Within PBEsol, Zr₂GeIrTe₂ (P-4m2) is found to have a calculated density of 9.38 g/cm³, a formation energy with respect to competing phases of 132 meV per atom and a total DOS at the Fermi energy of 0.35 per eV per atom.
CrSi₂O₇ (C2) was studied in r²SCAN, where its total magnetic moment per atom equals 0.00 Bohr magnetons per atom.
LaYO3 (C2) was studied in HSE06, where its theoretical lowest direct bandgap equals 5.04 eV, its theoretical energy gap including spin-orbit interaction equals 4.85 eV, its calculated density equals 5.55 g/cm³ and its formation energy with respect to competing phases equals 27 meV per atom.
bismuth selenide (P-3c1) was studied in rev-vdW-DF2, where its barrier height for layer gliding equals 0.72 meV/Å^2 and its energy barrier for interlayer sliding at the more resistant gap if two exist equals 0.72 meV/Å^2.
LaBO3 (Pnma) was studied in HSE06, where its atomic volume equals 12.4 Å^3/atom. Experimentally, it has a volume of 12.52 Å³/atom (diffraction).
a Pr₃AsO₆(111) slab (Cmc2₁) was studied in r²SCAN (remark: perhaps lowered by a distortion), where its specific surface energy equals 0.77 J m-2.
Within HSEsol, Mg₁₁Cd₅In₂Se₁₈ (P1) (spin-paired calculation) is found to have a formation enthalpy of -1.08 eV/atom.
Within r²SCAN, La₄ScN₅ (C2/m) is found to have a bulk modulus of 112 GPa.
Hf₉C₆As₄ (P-3m1) was studied in r²SCAN, where its bulk modulus equals 187 GPa.
Within PBEsol, a BaLaPd₄GeSi₃(001) slab (P2₁/m) is found to have a specific surface energy of 0.87 J m-2.
Cr₈Mn₄Si₂₃ (C2) was studied in r²SCAN, where its theoretical lowest direct bandgap equals 0.42 eV.
The (010) surface of SrHg2In (Cmcm) was studied in r²SCAN, where its r2SCAN E_ads(CO₂, molecular) equals -0.56 eV.
PrGeBO₅ (P3₁) was studied in r²SCAN (remark: 4f levels left out), where its theoretical energy gap equals 4.84 eV.
Cs₈ThPt₆ (R-3) was studied in r²SCAN+rVV10, where its total magnetic moment per atom equals 0.00 Bohr magnetons per atom.
Sr₃PdO₄ (Pmm2) was studied in r²SCAN, where its atomic volume equals 15.8 Å^3/atom.
Within r²SCAN+rVV10, Cu2Nb2Se3S (P21/c) (no spin) is found to have a theoretical energy gap of 0.00 eV.